Calculated properties

1. Rb2VBr2I4 [I4/mmm]: r2SCAN meta-GGA crystal density 4.286 g/cm³, average nearest-neighbour interatomic distance 2.893 Å, length of lattice vector a 8.327 Å, c-axis lattice parameter 9.938 Å, ⟨dNN⟩ (V site, 6-fold coordination) 2.657 Å
2. NaMnVF6 [P312]: r2SCAN meta-GGA crystal density 3.417 g/cm³, average nearest-neighbour interatomic distance 2.011 Å, length of lattice vector a 5.398 Å, c-axis lattice parameter 4.677 Å, ⟨dNN⟩ (Na site, 6-fold coordination) 2.316 Å
3. Ar [R-3m]: HSE06+D3 crystal density 1.567 g/cm³; vs measured: Ar (solid, Fm-3m): density 1.8 g/cm³ (solid argon)
4. ScMg3AlO6 (scandium magnesium aluminum oxide) [R3m]: DFT (PBEsol) crystal density 3.255 g/cm³, average nearest-neighbour interatomic distance 1.943 Å, length of lattice vector a 3.250 Å, c-axis lattice parameter 40.31 Å, ⟨dNN⟩ (Mg site, 4-fold coordination) 1.967 Å
5. La5OsSe4 [I4/m]: r2SCAN meta-GGA crystal density 6.872 g/cm³, average nearest-neighbour interatomic distance 2.908 Å, length of lattice vector a 9.625 Å, c-axis lattice parameter 6.264 Å, ⟨dNN⟩ (Os site, 6-fold coordination) 2.893 Å
6. intermetallic Hf4Ni3Au [Pm]: r2SCAN meta-GGA crystal density 13.24 g/cm³, average nearest-neighbour interatomic distance 2.659 Å, length of lattice vector a 5.356 Å, b-axis lattice constant 4.115 Å, c-axis lattice parameter 6.622 Å, lattice angle β of the conventional cell 110.9 deg
7. C2Hf4MoN3 [I4mm]: DFT (PBEsol) crystal density 12.83 g/cm³, average nearest-neighbour interatomic distance 2.211 Å, length of lattice vector a 3.171 Å, c-axis lattice parameter 22.56 Å, ⟨dNN⟩ (Mo site, 6-fold coordination) 2.246 Å
8. intermetallic TaSn2 [Fddd]: r2SCAN meta-GGA crystal density 10.36 g/cm³, average nearest-neighbour interatomic distance 2.882 Å, length of lattice vector a 5.680 Å, b-axis lattice constant 9.809 Å, c-axis lattice parameter 19.26 Å, ⟨dNN⟩ (Ta site, 10-fold coordination) 2.916 Å; vs measured: a = 5.628, b = 9.801, c = 19.177 Å (diffraction, on the paper's own axes)
9. Sc2MnCuGe4 (scandium manganese copper germanide) [Amm2]: DFT (PBEsol) crystal density 6.604 g/cm³, average nearest-neighbour interatomic distance 2.529 Å, length of lattice vector a 6.388 Å, b-axis lattice constant 3.935 Å, c-axis lattice parameter 9.982 Å, ⟨dNN⟩ (Ge site, 12-fold coordination) 2.838 Å
10. intermetallic TaNi2 [Cmmm]: r2SCAN meta-GGA crystal density 12.83 g/cm³, average nearest-neighbour interatomic distance 2.579 Å, length of lattice vector a 3.660 Å, b-axis lattice constant 11.44 Å, c-axis lattice parameter 3.687 Å, ⟨dNN⟩ (Ni site, 12-fold coordination) 2.624 Å
11. intermetallic PtPdCuGa [P4mm]: r2SCAN meta-GGA crystal density 13.02 g/cm³, average nearest-neighbour interatomic distance 2.621 Å, length of lattice vector a 2.876 Å, c-axis lattice parameter 6.700 Å, ⟨dNN⟩ (Cu site, 12-fold coordination) 2.729 Å
12. Rb2MgMnF6 (rubidium magnesium manganese fluoride) [Fm-3m], spins alternating (111) planes: r2SCAN meta-GGA crystal density 4.269 g/cm³, average nearest-neighbour interatomic distance 2.202 Å
13. Mg2MnWO6 (magnesium manganese tungsten oxide) [P21/c]: DFT (PBEsol) crystal density 6.103 g/cm³, average nearest-neighbour interatomic distance 1.962 Å, length of lattice vector a 5.107 Å, b-axis lattice constant 5.305 Å, c-axis lattice parameter 9.220 Å, lattice angle β of the conventional cell 123.4 deg
14. anti-Ruddlesden–Popper As2Ca4O: DFT (PBEsol) crystal density 3.488 g/cm³, average nearest-neighbour interatomic distance 2.551 Å, length of lattice vector a 4.509 Å, c-axis lattice parameter 15.28 Å, d_avg (Ca site to first-shell neighbours) 2.375 Å; vs measured: a = 4.537 Å
15. C10H5ClSe3 [P-1]: r2SCAN+D3(BJ) crystal density 2.479 g/cm³, average nearest-neighbour interatomic distance 1.315 Å, length of lattice vector a 3.961 Å, b-axis lattice constant 7.492 Å, c-axis lattice parameter 18.05 Å, d_avg (Se site to first-shell neighbours) 1.826 Å
16. rock-salt CdS [Fm-3m], -4.5% biaxial strain in the (110) plane: HSE06 hybrid DFT crystal density 6.191 g/cm³, average nearest-neighbour interatomic distance 2.607 Å, shortest S nearest-neighbour distance 2.607 Å, maximum distance from S to its first-shell neighbors 2.732 Å, strain component in the direction normal to (110) 4.490 %; vs measured: unstrained CdS (phase not stated): density 4.82 g/cm³ (single crystal, hexagonal, class 6mm)